Computed values

## Si4Ge3Sn (space group P3m1), B substituting for Si (next to 4 Si), 1 in 16
SevenNet-l3i5 (machine-learned potential) results
ΔE_sub: 0.93 eV

## Ga₅AlP₅As (space group P1, No. 1)
GFN1-xTB (tight binding) results
average volume per atom: 23.6 Å^3/atom

## (101̄0)-oriented L11 PtCu surface, 5.4-Å-thick slab
BLYP results
DOS near E_F (about ±0.2 eV): 0.734 states/eV per atom

## LiP₅ (space group Pna2₁, No. 33)
MACE-MPA-0 (machine-learned potential) results
formation energy from the elements: -0.19 eV/atom

## SnGeBi4Se8 (space group Cm), sheet, 1 layer
PBE+D3(BJ) results
remark: doubtful
vacuum work function: 5.59 eV

## (110)-oriented PdAu surface (space group P4/nmm, No. 129), 4.0-Å-thick slab
PBE results
γ_surf: 1.30 J/m^2

## TiVGeSi₃ (space group C2, No. 5)
TPSS results
DOS near E_F (about ±0.4 eV): 0.361 states/eV per atom

## (101̄0)-oriented VMoN₂ surface (space group P6₃/mmc, No. 194), 12.1-Å-thick slab
r²SCAN results
DOS near E_F (about ±0.2 eV): 0.459 states/eV per atom

## Ti2WMoSi4 (space group Pmm2), V substituting for Ti (next to 4 Mo, 6 Si and 2 Ti), 1 in 8
PBEsol results
ΔE_sub: 0.52 eV

## (112̄0)-oriented Zn₂SSe surface (space group R3m, No. 160), 5.8-Å-thick slab
RPBE results
valence band maximum below the vacuum level: 5.69 eV

## α-SnO
PBE+D3(BJ) results
average volume per atom: 17.5 Å^3/atom
experiment: volume 17.46 Å³/atom (diffraction)

## MnReNi4In2 (space group P4/mmm)
PBE results
DOS near E_F (about ±0.4 eV): 0.806 states/eV per atom
spin polarization around the Fermi energy: -12.03 %
largest atomic spin magnetic moment: 3.748 μB

## WSSe (space group P3m1, No. 156), two-dimensional (2D) nanosheet, 1-layer
HSE03 results
calculated energy gap: 2.03 eV
experiment: WSSe (P3m1): optical gap 1.9 eV (film, 1 layer, 0 K, photoluminescence)

## PtTe (space group R3̄m, No. 166), Bi replacing Te, substituted fraction x = 1/14
r²SCAN+D3(BJ) results
cell length a: 3.964 angstrom
lattice parameter c: 20.16 angstrom
⟨d⟩ from the doped site to its 3 NNs: 2.700 angstrom
volume change per atom: 0.387 %

## (112̄0)-oriented SnGe₂Se₂Te surface (space group P3m1, No. 156), 6.2-Å-thick slab
HSEsol results
calculated energy gap: 0.99 eV

## (100)-oriented Ca₆AuMg surface (space group C2/m, No. 12), 11.8-Å-thick slab
PBEsol results
vacuum work function: 1.61 eV